CoGeNiSi in Pmn2$_1$, -1.2% uniaxial strain along [010] / DFT-PBE / average volume per atom 12.8 Å^3/atom
O$_4$PtRh in Pmmm, -1.2% biaxial strain in the (001) plane / SevenNet-0 (machine-learned potential) / average volume per atom 11.0 Å^3/atom
IrPtTaW in Pmm2 / DFT-r2SCAN / average volume per atom 15.6 Å^3/atom
ordered Zr$_{0.25}$Ti$_{0.75}$O$_2$ in P2, +1.6% uniaxial strain along [001] / DFT-PBEsol / average volume per atom 10.7 Å^3/atom
Ba$_2$O$_6$TiZr in Fm-3m, -3.6% uniaxial strain along [001] / DFT-PBEsol / average volume per atom 13.3 Å^3/atom
Hf$_3$N$_8$Si$_3$ in R3, +1.5% uniaxial strain along [1-100] / CHGNet 0.3.0 (machine-learned potential) / average volume per atom 12.0 Å^3/atom
Ni3Al in Fm-3m, at 12 GPa / EAM (force field) / average volume per atom 10.1 Å^3/atom
TaNbMo2P4 in Imm2, -1.6% biaxial strain in the (100) plane / DFT-PBE / average volume per atom 15.0 Å^3/atom
O$_4$TiW in Cmmm, +1.5% biaxial strain in the (001) plane / DFT-PBEsol / average volume per atom 10.9 Å^3/atom
Al$_5$PtTi$_2$ in P2 / DFT-PBEsol / average volume per atom 15.5 Å^3/atom
ZrGa3 in Pm-3m / DFT-r2SCAN / average volume per atom 17.1 Å^3/atom [measured: ZrGa3 (I4/mmm): volume = 17.21 Å³/atom (diffraction)]
GeO$_8$Si$_2$Sn in P2/m, +1.5% biaxial strain in the (001) plane / SevenNet-l3i5 (machine-learned potential) / average volume per atom 9.6 Å^3/atom
SrPbAsI in Pmm2, at 1.5 GPa / DFT-PBE / average volume per atom 44.5 Å^3/atom
SnSiGe2 in R3m, +3% biaxial strain in the (0001) plane / SevenNet-l3i5 (machine-learned potential) / average volume per atom 26.1 Å^3/atom
calcite-type gallium orthoborate, +1% biaxial strain in the (0001) plane / MACE-MPA-0 (machine-learned potential) / average volume per atom 9.1 Å^3/atom [measured: unstrained GaBO3 (R-3c): volume = 8.53 Å³/atom (100 K, diffraction)]
AsIn$_8$N$_7$ in Cm, +2% biaxial strain in the (100) plane / DFT-PBE / average volume per atom 17.9 Å^3/atom
CdZn5SeTe5 in P3m1, +0.8% biaxial strain in the (11-20) plane / PET-OMAD-S (machine-learned potential) / average volume per atom 28.3 Å^3/atom
elemental selenium (Se) in P3$_1$21, -1.5% biaxial strain in the (0001) plane / PET-OMAD-S+D3(BJ) (machine-learned potential) / average volume per atom 22.0 Å^3/atom [measured: unstrained Se (P3121): volume = 26.10 Å³/atom (diffraction)]
MoSSe in P-6m2 / GFN1-xTB (tight binding) (remark: doubtful: it relaxed to a cell whose proportions differ from the given one's by over 8%) / average volume per atom 19.0 Å^3/atom
Cd$_2$Hg$_2$S$_3$Te in P3m1 / DFT-PBE / average volume per atom 28.9 Å^3/atom
wurtzite SiGe in P63mc, -2.4% uniaxial strain along [11-20] / GFN1-xTB (tight binding) / average volume per atom 22.9 Å^3/atom
Ge$_4$SSe$_2$Te in Pm, -0.75% uniaxial strain along [100] / rev-vdW-DF2 / average volume per atom 24.2 Å^3/atom
InGa2Al2N5 in Cm, +1.6% uniaxial strain along [001] / DFT-PBEsol / average volume per atom 11.8 Å^3/atom
Ge$_2$Si$_2$TiW in C2 / SevenNet-l3i5 (machine-learned potential) / average volume per atom 15.0 Å^3/atom